1. ScNi2P2 [I4/mmm]: optPBE-vdW (remark: without LO-TO splitting) top zone-centre optical mode 463 cm-1
2. Al2B2AsP3 [#6]: r2SCAN formation energy from the elements -0.32 eV/atom
3. KTlS [#11]: r2SCAN mh* (harmonic average over directions) 0.973 mₑ
4. Ni4SnSiO8 [F-43m], at 2 GPa: PBEsol (remark: without LO-TO splitting) top zone-centre optical mode 737 cm-1
5. hafnium trisulfide [#11], +3% uniaxial strain parallel to [100]: HSE06+D3 theoretical energy band gap 1.87 eV; vs experimental value: unstrained HfS3 (ZrSe3 type, P21/m): optical gap 2.8 eV (optical absorption)
6. YFe2Ga2C [#123], -1.5% (001) biaxial strain: r2SCAN volume per atom 13.2 Å^3/atom
7. In4AlGaP2As4 [#8]: r2SCAN volume per atom 25.7 Å^3/atom
8. Nb3Pd2 [#139], +1.5% (001) biaxial strain: PET-OMat-S (machine-learned potential) lowest optical-branch frequency at the BZ center (negative for an imaginary mode) 65.48 cm-1
9. L10 IrMn [P4/mmm], +2.25% uniaxial strain along [001], other dimensions held: HSE06 magnetic moment 0.19 μ_B/atom
10. In2GaAlAs3P [Cm], +1% biaxial strain in the (001) plane: HSE06 lattice constant a 13.82 Å, cell parameter along the b axis 4.168 Å, unit cell dimension c 7.107 Å, volumetric mass density 4.799 g cm⁻³, mean distance to the closest neighbouring atom 2.470 Å, d_min(In–first shell) 2.564 Å
11. lanthanum sulfide iodide [#166]: HSE06+D3(BJ) theoretical energy band gap 3.47 eV
12. AgAuIn2 [#38]: WC (remark: doubtful) average Fermi velocity 11.08 10⁵ m/s
13. MgLu2Zn [#123]: r2SCAN theoretical energy band gap 0.00 eV
14. ZrAuZn2 [F-43m]: r2SCAN electron-phonon coupling strength λ 0.849, electronic MFP λe (T = 300 K) 3.170 nm
15. Ti3Mo [Cmmm]: PET-OMAD-S (machine-learned potential) volume per atom 15.9 Å^3/atom
16. V3Zn6Al2Ga [#12]: r²SCAN+D3(BJ) theoretical energy band gap 0.00 eV
17. AgZnVO4 [I-4], +1.6% biaxial strain in the (100) plane, other dimensions held: HISS theoretical smallest direct gap 5.010 eV, strain energy 3.346 meV atom⁻¹, ⟨σ∥⟩ (tension positive) 2.095 GPa
18. galena (lead sulfide) [#225]: r2SCAN (remark: without LO-TO splitting) top zone-centre optical mode 42 cm-1; vs experimental value: highest zone-centre phonon 65 cm⁻¹ (at 300 K)
19. Ag2Cu3 [#166]: LAK electronic DOS in a window of about ±0.2 eV centered on the Fermi energy 0.261 states/eV per atom
20. Hg7Cu [Fmmm]: HSE06 theoretical energy band gap 0.00 eV
21. GeSn6C [#156]: PET-MAD-S 1.6 (machine-learned potential) lowest optical-branch frequency at the BZ center (negative for an imaginary mode) 26.39 cm-1
22. K5PS [P4/mmm]: PBEsol arithmetic mean of the Voigt and Reuss shear moduli 11.75 GPa, Hill Young's modulus EH 29.24 GPa, c11 38.60 GPa, c12 6.38 GPa, c13 13.54 GPa
23. MgMnCu4Si2S8 [#6]: HSE06 mean nearest-neighbour (NN) distance of magnesium for a coordination number of 4 2.463 Å, mean nearest-neighbour (NN) distance of manganese for a coordination number of 4 2.453 Å
24. CoCr2SnO6 [#146]: HSE06 (remark: without LO-TO splitting) top zone-centre optical mode 679 cm-1
25. LuMo2Si2 [#139]: PET-OMat-S (machine-learned potential) lowest optical-branch frequency at the BZ center (negative for an imaginary mode) 86.92 cm-1
26. LaCu2P2 [#164]: PET-MAD-S 1.6 (machine-learned potential) bulk elastic modulus 87 GPa
27. rock-salt indium phosphide: r2SCAN (remark: without LO-TO splitting) top zone-centre optical mode 159 cm-1; vs experimental value: InP (zinc blende (B3), F-43m): highest zone-centre phonon 306.9 cm⁻¹ (confocal micro-Raman)
28. Nb5Cr [#123]: WC electronic DOS in a window of about ±0.2 eV centered on the Fermi energy 1.329 states/eV per atom
29. InGaSeTe [P3m1], -1.5% biaxial strain in the (0001) plane: MACE-MPA-0+D3(BJ) (machine-learned potential) lowest optical-branch frequency at the BZ center (negative for an imaginary mode) 17.03 cm-1
30. NaZr2BiTe2 [#166], at 3 gigapascals: PBEsol (remark: without LO-TO splitting) top zone-centre optical mode 208 cm-1
31. Zr2PdPtCu2In2 [P-4m2]: LDA electronic DOS in a window of about ±0.2 eV centered on the Fermi energy 0.421 states/eV per atom
32. VAgGa [P4/nmm]: HSE06 formation energy from the elements -0.16 eV/atom